Simulation summary

When zinc-blende CdTe is calculated with HSE06 hybrid DFT, the electronic permittivity is 7.08. Measurements on it find an electronic permittivity of 7.1 (zincblende, 300 K).

When thenardite (Na2SO4) in Fddd is calculated with r2SCAN meta-GGA, the cohesive energy is 4.32 eV per atom. Experimentally, it has a cohesive energy of 2877.2 kJ/mol (enthalpy of atomisation at 298.15 K).

We ran vdW-DF2 on wurtzite ZnO and found that its elastic constant C33 is 193 GPa, its elastic constant C44 is 37.7 GPa and its elastic constant C66 is 42.1 GPa. Experimentally, it has a C33 of 209 GPa (hexagonal 6 mm, single crystal, 298 K), a C44 of 42.47 GPa and a C66 of 44.3 GPa (hexagonal, class 6mm).

We ran PBE0 on alpha-Co in P63/mmc and found that its spin moment of Co is 2.28 μB. As measured, Co (P63/mmc) has an ordered moment of 1.72 μB (for Co, 0 K, neutron diffraction).

We ran vdW-DF2 on zinc-blende BeTe and found that its isotropic shear modulus is 38.2 GPa, its isotropic Young's modulus is 91.7 GPa, its isotropic Poisson's ratio is 0.201, its elastic constant C11 is 89.6 GPa, its elastic constant C12 is 31.8 GPa and its elastic constant C13 is 31.8 GPa. Experimentally, BeTe (F-43m) has a C11 of 89 GPa (film, Raman frequencies of folded acoustic phonons).

When 6H-Ba3ZnSb2O9 is calculated with r²SCAN+D4, the static permittivity is 19.2. In experiments on Ba3ZnSb2O9 (P63/mmc), the static permittivity is 13 (ceramic, at 7.7 GHz).

When chalcopyrite ZnSnAs2 is calculated with OFR2, the isotropic shear modulus is 34.6 GPa, the isotropic Young's modulus is 87.5 GPa, the isotropic Poisson's ratio is 0.266, the elastic constant C11 is 93.0 GPa, the elastic constant C12 is 48.6 GPa and the elastic constant C13 is 46.3 GPa. As measured, it has a Young's modulus of 98 GPa.

When Tl4CdI6 in P4/mnc is calculated with revPBE+D3, the theoretical least direct gap is 2.07 eV. In experiments on it, the band gap is 2.8 eV.

We ran r²SCAN, harmonic on perovskite KMgF3 and found that its highest phonon at Γ with LO-TO splitting is 567 cm⁻¹.

When Cr2(SO4)3 in R-3 is calculated with revPBE+D3 (remark: D3 may have made this false), the theoretical least direct gap is 1.89 eV.

When Fe2P-type Pt2Ge is calculated with BEEF-vdW, the energy of formation is -0.34 eV per atom.

When EuB6 in Pm-3m is calculated with optB86b-vdW, the isotropic shear modulus is 106 GPa, the isotropic Young's modulus is 260 GPa, the isotropic Poisson's ratio is 0.223, the elastic constant C11 is 442 GPa, the elastic constant C12 is 13.7 GPa and the elastic constant C13 is 13.7 GPa. Measurements on it find a C11 of 415 GPa (single crystal, 200 K, ultrasonic) and a C12 of 42 GPa (single crystal, 200 K, ultrasonic).

When zircon-type LuVO4 in I41/amd is calculated with MS2, the volume is 12.8 Å³ per atom. Measurements on LuVO4 (I41/amd) find a volume of 12.80 Å³/atom (298 K, diffraction).

We ran MS2 on Sr2SnS3F2 in Pnma and found that its energy of formation is -2.25 eV per atom.

When rutile MgF2 in P42/mnm is calculated with optB88-vdW (remark: without LO-TO splitting), the top optical phonon is 505 cm⁻¹. In experiments on it, the highest zone-centre phonon is 511.2 cm⁻¹ (rutile, single crystal, 300 K, Raman spectroscopy).

We ran LAK on sillenite Bi12SiO20 and found that its lattice constant a is 10.313 Å. Measurements on it find a = 10.1 Å (cubic, single crystal).

We ran B3LYP on LiYF4 in I41/a and found that its volume is 12.2 Å³ per atom. In experiments on LiYF4 (I41/a), the volume is 11.93 Å³/atom (diffraction).

When TlBiS2 in R-3m is calculated with BEEF-vdW, the volume is 28.7 Å³ per atom. Experiment gives it a volume of 26.59 Å³/atom (295 K, diffraction).

When Y2Mo4O15 in P21/c is calculated with DFT (PBE), the lattice constant a is 7.005 Å, the lattice constant b is 9.654 Å, the lattice constant c is 10.734 Å and the cell angle β is 104.48 degrees. In experiments on it, a = 6.811, b = 9.583, c = 10.512 Å (monoclinic, single crystal, 293 K, single-crystal X-ray diffraction, on the paper's own axes).

When α-BeCl2 in Ibam is calculated with B3LYP (remark: it relaxed far from the starting structure), the theoretical least direct gap is 7.94 eV.

When W in Im-3m is calculated with r2SCAN meta-GGA, the bulk modulus is 325 GPa. Experimentally, it has a bulk modulus of 311.5 GPa.

When CsCl-type CsAu in Pm-3m is calculated with revTPSS, the lattice constant a is 4.237 Å. Experimentally, it has a = 4.258 Å (single crystal, single-crystal structure refinement).

We ran BLYP on GaV4S8 in F-43m and found that its net moment is 0.38 μB per atom. In the lab, it shows a saturation moment per atom of 0.062 μB.

We ran optB86b-vdW on LiCrGe2O6 in P21/c and found that its isotropic shear modulus is 57.5 GPa, its isotropic Young's modulus is 146 GPa, its isotropic Poisson's ratio is 0.272, its elastic constant C11 is 191 GPa, its elastic constant C12 is 84.1 GPa and its elastic constant C13 is 71.5 GPa.

We ran DFT (PBE) on PbTaSe2 in P-6m2 and found that its volume is 24.9 Å³ per atom. Experimentally, it has a volume of 23.96 Å³/atom (diffraction).

When h-LuMnO3 in P63cm is calculated with RPBE, the spin moment of Mn is 3.11 μB. Experiment gives it an ordered moment of 3.3 μB (for Mn, 10 K, neutron powder diffraction).

When α-SrTa2O6 is calculated with r²SCAN0, the theoretical least direct gap is 5.99 eV. Measurements on it find a band gap of 4.4 eV (orthorhombic).

We ran B3LYP on A15 Nb3Al and found that its volume is 17.7 Å³ per atom.

We ran HSEsol on orthorhombic LiInS2 and found that its volume is 22.3 Å³ per atom. As measured, it has a volume of 22.43 Å³/atom (diffraction).

When half-Heusler HfPdSn in F-43m is calculated with HSE06 hybrid DFT, the energy of formation is -0.86 eV per atom.

We ran HSEsol on YInO3 in P63cm and found that its energy of formation is -2.76 eV per atom.

When LaPt in Cmcm is calculated with vdW-DF-cx, the volume is 24.4 Å³ per atom.